HSE06 predicts that ScBa2O3Cl in P4/nmm, no. 129 has a theoretical band gap of 4.97 eV.
optB86b-vdW gives TiRbFrCl6 in F-43m, no. 216 (remark: doubtful: it includes the strain energy of another functional's geometry) a ΔHf of -2.04 eV per atom.
r²SCAN gives ordered Ge0.75Si0.25O2 in Cmmm, no. 65 a unit-cell parameter a of 6.144 angstrom, a unit cell dimension b of 6.165 angstrom, a lattice parameter c of 5.645 angstrom, a theoretical density of 5.808 g/cm³ and an average nearest-neighbor distance of 1.826 angstrom.
PBEsol gives ordered Al0.4Ga0.6P0.8Sb0.2 in R3m, no. 160 a theoretical band gap of 0.00 eV.
TPSS gives CaS2 in I4/mcm, no. 140 an electron band mass of 0.55 mₑ.
OFR2 predicts that ZrAg2CdS4 in I-4, no. 82 has a directional harmonic mean hole mass ⟨1/mh*⟩⁻¹ of 1.102 mₑ.
PBEsol gives CuRbTe in P6_3/mmc, no. 194 a lowest q = 0 optical phonon frequency ν_opt (minus sign if imaginary) of 32.94 cm⁻¹.
HSE06+D3(BJ) predicts that W3MoS5Se3 in P3m1 (+0.8% uniaxial strain along [11-20]) has a cell volume per atom of 17.6 Å^3/atom.
PET-OMat-S (machine-learned potential) predicts that Ti3Zn in P63/mmc has a ΔHf of -0.10 eV per atom.
QSGW gives CaLiAs in P6_3/mmc, no. 194 a theoretical band gap of 2.29 eV.
LDA gives ordered SnSi0.25Ge0.75Se3 in P1, no. 1 an electron band mass of 0.70 mₑ.
HSE06 predicts that Ba2In2O5 in P21/c has a theoretical smallest valence-to-conduction band gap at the same k-point of 3.544 eV. Experimentally, Ba2In2O5 (Ima2) has an optical gap of 2.94 eV (at an unstated temperature, by diffuse reflectance spectroscopy, on a polycrystal).
PET-MAD-S 1.6 (machine-learned potential) predicts that Hf3TaAl2C2 in P3m1 has a ΔHf of -0.75 eV per atom.
PBEsol predicts that MgRuY2 in P4/mmm, no. 123 has a ΔHf of -0.25 eV per atom.
HISS gives BiSb3S2Te4 in R3m, no. 160 a theoretical smallest valence-to-conduction band gap at the same k-point of 0.983 eV.
r²SCAN predicts that YLa3O8 in Cm, no. 8 has a ΔHf of -3.10 eV per atom.
Stillinger-Weber (force field) gives HgCd2SeTe2 in Cm, no. 8 a cell volume per atom of 31.7 Å^3/atom.
r²SCAN gives Ru2HfGe in Fm-3m, no. 225 a cell volume per atom of 15.0 Å^3/atom.
PBEsol predicts that GaRhV in I4mm, no. 107 (remark: without LO-TO splitting) has a maximum zone-center phonon frequency (no LO-TO splitting) of 298 cm⁻¹.
HSE06 predicts that AlEuSr2 in P4mm, no. 99 has a theoretical band gap of 0.00 eV.
r²SCAN predicts that alpha-Ti in P63/mmc has a compression modulus of 117 GPa. When it is measured, the bulk modulus is 105 GPa (hexagonal).
PBEsol gives ScAgSiSe4 in I-4, no. 82 an elastic stiffness coefficient c13 of 25.41 GPa, an elastic stiffness coefficient c33 of 36.80 GPa, an elastic stiffness coefficient c44 of 8.51 GPa, a polycrystalline Poisson's ratio ν (Hill average) of 0.371, a longitudinal sound velocity vl (polycrystalline) of 3.087 km s⁻¹ and an isotropic aggregate VS of 1.397 km s⁻¹.
r²SCAN predicts that AgYS2 in P2/m, no. 10 has a static dielectric constant ε0 of 15.6.
r2SCAN+D3(BJ) predicts that 1T-TaSe2 in P-3m1, no. 164 ([1-100] axis strained uniaxially by -1%) (remark: without LO-TO splitting) has a maximum zone-center phonon frequency (no LO-TO splitting) of 271 cm⁻¹.